{"compound": "W2SSe3", "space_group": "P2/m", "system": "sheet, 2 layers", "method": "GLLB-SC", "calculated E_g [eV]": 2.0}
{"compound": "MgCd4S4Te", "space_group": "I-4m2", "system": "(1 0 0) surface, 8.6 Å film", "method": "DFT (PBE)", "calculated E_g [eV]": 1.1}
{"compound": "SrHfNb2O8", "space_group": "Cm", "method": "DFT (PBEsol)", "calculated E_g [eV]": 2.8}
{"compound": "Y2BiO2", "space_group": "I4/mmm", "system": "(1 0 0) surface, 3.9 Å film", "method": "DFT (PBE)", "calculated E_g [eV]": 0.0, "measured": "bulk Y2BiO2 (I4/mmm): band gap = 0 eV (a metal, no gap)"}
{"compound": "alpha-PbO2-type GeO2", "space_group": "Pbcn", "system": "(1 0 0) surface, 6.5 Å film", "method": "HSE06@PBE", "calculated E_g [eV]": 3.6, "measured": "bulk GeO2 (rutile, P42/mnm): band gap = 4.68 eV"}
{"compound": "CdMg3O4", "space_group": "Cm", "method": "HSE06@PBE", "calculated E_g [eV]": 3.2}
{"compound": "PbSb2Te4", "space_group": "R-3m", "method": "r²SCAN+rVV10", "calculated E_g [eV]": 0.3}
{"compound": "TlInP2", "space_group": "R3m", "method": "DFT (PBE)", "calculated E_g [eV]": 0.0}
{"compound": "baddeleyite (ZrO2)", "system": "(0 1 0) surface, 5.2 Å film", "method": "DFT (PBE)", "calculated E_g [eV]": 2.1, "measured": "bulk ZrO2 (P21/c): band gap = 5.5 eV"}
{"compound": "WMoSe4", "space_group": "Pmmn", "system": "2D form, 2 layers", "method": "GLLB-SC", "calculated E_g [eV]": 1.8, "measured": "Mo0.5W0.5Se2 (monolayer, P63/mmc): optical gap = 1.57 eV (monolayer, 300 K, photoluminescence)"}
{"compound": "wurtzite InN", "system": "(10-10) surface, 12.3 Å film", "method": "hybrid DFT (HSE06)", "calculated E_g [eV]": 0.9, "measured": "bulk InN (wurtzite, P63mc): band gap = 0.7 eV (298 K, approximate)"}
{"compound": "TlIn2I3", "system": "2D form", "method": "hybrid DFT (HSE06)", "calculated E_g [eV]": 2.9}
{"compound": "Cd3Hg2SeTe4", "space_group": "I-4m2", "method": "DFT (PBE)", "calculated E_g [eV]": 0.0}
{"compound": "ZnSe", "space_group": "I-4m2", "method": "HSE06@PBE", "calculated E_g [eV]": 2.3, "measured": "ZnSe (cubic (Td)): band gap = 2.82 eV (single crystal, direct)"}
{"compound": "Ga3NO3", "space_group": "P6_3/m", "system": "(0001) surface, 4.7 Å film", "method": "HSE06@PBE", "calculated E_g [eV]": 2.1}
{"compound": "orthorhombic BaI2", "space_group": "Pnma", "system": "(010) surface, 5.4 Å film", "method": "HSE06@PBE", "calculated E_g [eV]": 5.2}